Sc3CNF2 [P21/m] was studied in r2SCAN+rVV10, where its density equals 3.91 g/cm^3, its decomposition energy ΔEd (compound minus competing phases) equals 19 meV per atom and its cohesive energy (E_coh) equals 6.42 eV per atom.
Within r2SCAN+rVV10, C17F4 [P3m1] is found to have a formation energy per atom of -0.47 eV per atom.
Within r2SCAN+U, CrOF [Pnma] is found to have a maximum atomic magnetic moment μ_max of 2.31 μB, a μ0M of 0.00 T and a ferromagnetic stabilization energy relative to the lowest competing magnetic order of -11 meV per magnetic atom.
Within r2SCAN+rVV10, tellurium dioxide (TeO2) [P21/c] is found to have a V/N of 16.3 Å³/atom. Measurements on TeO2 (P41212) find a volume of 14.66 Å³/atom (diffraction).
Within r2SCAN+rVV10, potassium sulfite (K2SO3) [P-3m1] is found to have a formation energy per atom of -1.91 eV per atom. In experiments on K2SO3 (P-3m1), the formation enthalpy is -1126.8 kJ/mol (298.15 K).
Within r²SCAN, Tl3Lu [Pm-3m] is found to have a density of 12.63 g/cm^3, a decomposition energy ΔEd (compound minus competing phases) of 9 meV per atom and a D(EF) of 0.50 per eV per atom.
BeCo2Re2Si [Cmcm] was studied in r²SCAN, where its magnetization M equals 0.00 Bohr magnetons per atom.
Au2Th [P6/mmm] was studied in r2SCAN+rVV10, where its B0 equals 122 GPa.
As2F4 [Pnnm] was studied in r2SCAN+D4, where its V/N equals 16.6 Å³/atom.
FeMoCl6 [Cc] was studied in r2SCAN+U+rVV10, where its density equals 3.18 g/cm^3 and its decomposition energy ΔEd (compound minus competing phases) equals -4 meV per atom.
CuLi2KO2 [C2/m] was studied in r²SCAN, where its calculated Eg equals 2.30 eV.
Ag3Cr2F12 [P-3] was studied in HSE06, where its HSE06 band gap equals 1.94 eV.
FeCoCs3O5 [P3m1] was studied in r2SCAN+rVV10, where its magnetization M equals 0.00 Bohr magnetons per atom.
Pb5O2F6 [Cm] was studied in PBE, where its calculated minimum direct band gap equals 3.66 eV.
hexagonal niobium disilicide was studied in r²SCAN, where its magnetization M equals 0.00 Bohr magnetons per atom.
ReNbSi [Pnma] was studied in PBE, where its V/N equals 15.4 Å³/atom.
chromium antimonate (CrSbO4) [I41md] was studied in r2SCAN+U, where its calculated minimum direct band gap equals 2.12 eV.
Within r²SCAN, K2BaO4 [Ibam] is found to have a density of 3.65 g/cm^3, a decomposition energy ΔEd (compound minus competing phases) of 43 meV per atom and a cohesive energy (E_coh) of 3.68 eV per atom.
Bi2AgNaTe4 [Imma] was studied in HSE06, where its calculated Eg equals 0.49 eV.
Within r2SCAN+rVV10, Li2ScInBr6 [Cmc21] is found to have a formation energy per atom of -1.59 eV per atom.
Within r²SCAN, LiMg2AlO4 [I4/mmm] is found to have a density of 3.54 g/cm^3 and a cohesive energy (E_coh) of 5.42 eV per atom.
LiRb2As7 [Cm] was studied in HSEsol, where its V/N equals 28.7 Å³/atom.
RbSb [C2/m] was studied in r2SCAN+rVV10, where its formation energy per atom equals -0.45 eV per atom. When RbSb (P212121) is measured, the formation enthalpy is -0.5182 eV/atom (298.15 K, National Bureau of Standards selected value).
Within G₀W₀@r2SCAN, CsRbBr2 [Fm-3m] (start: r²SCAN) is found to have a minimum direct band gap Eg (G0W0 on r2SCAN) of 7.27 eV and a r2SCAN-based G0W0 direct–fundamental gap difference of 0.06 eV.
CuAcS2 [Pnma] (gap: HSE06, wavelength: 589, thickness: 500) was studied in r2SCAN with independent particles and HSE06's gap, at long wavelengths, where its zero-frequency IPA refractive index n(0) equals 2.65 and its long-wavelength birefringence in the independent-particle approximation equals 0.081.
Cs2NiO4 [C2/c] was studied in r2SCAN+U, where its magnetization M equals 0.14 Bohr magnetons per atom.
Within PBE+U, 2H-barium manganite [P63/mmc] is found to have a magnetization M of 0.00 Bohr magnetons per atom.
Within HSE06, Sc2Ti2O5Se2 [I4/mmm] is found to have a calculated minimum direct band gap of 1.37 eV, a density of 4.05 g/cm^3 and a decomposition energy ΔEd (compound minus competing phases) of 72 meV per atom.
Within PBE, Cu2TiSc [P4/mmm] is found to have a magnetization M of 0.00 Bohr magnetons per atom.
Within r²SCAN, Mn2AsP [P-6m2] is found to have a maximum atomic magnetic moment μ_max of 3.35 μB, a μ0M of 0.00 T, an absolute DOS spin polarization at EF of 0.0 % and a ferromagnetic stabilization energy relative to the lowest competing magnetic order of -22 meV per magnetic atom.
Within PBE, dysprosium oxytelluride (Dy2O2Te) [I4/mmm] (remark: 4f moments left out) is found to have a magnetization M of 0.00 Bohr magnetons per atom.
ice XI (water) was studied in r²SCAN, where its magnetization M equals 0.00 Bohr magnetons per atom.